First-principles data

Calculations on NaV₃S₂O₁₄ (#155) with PBE+U yield a largest spin moment on one atom of 0.000 μB.
With r²SCAN, we obtain for SrMgO₂ (#62) a volume of 13.8 Å³ per atom.
With MACE-MPA-0 (machine-learned potential), we obtain for ordered InP₀.₂₅As₀.₇₅ (#121) a lowest optical phonon at the zone centre (negative if imaginary) of 60.07 cm⁻¹.
With HSE06@PBE, we obtain for HfSnO₄ (#13) (-3.6% isotropic strain within the (010) plane) a theoretical band gap of 5.05 eV.
Calculations on LiLu₂Pt (#225) (ε_[001] = +1.6%, uniaxial) with PBEsol yield a density of 11.62 g/cm³, a mean distance to the nearest neighbour of 2.948 Å, a shortest distance from Pt to its first shell of neighbours of 2.948 Å, a longest distance from Pt to its first shell of neighbours of 2.948 Å and a mean transverse strain of -0.488 %.
With GFN1-xTB (tight binding), we obtain for ordered Mo₀.₅W₀.₅S₂ (#12) (-0.5% isotropic strain within the (100) plane) a theoretical band gap of 1.93 eV. As measured, unstrained Mo0.5W0.5S2 (alloy, P63/mmc) has a band gap of 1.4 eV (photoluminescence at ambient conditions).
Calculations on InGaAl2O6 (R3) with PBEsol yield an electron effective mass of 0.30 electron masses.
Calculations on BaK₂S₂ (#164) (ε_[112̄0] = +0.5%, uniaxial) with PBEsol yield an energy relative to the unstrained cell of 0.057 meV/atom and a uniaxial stress, positive in tension of 0.173 GPa.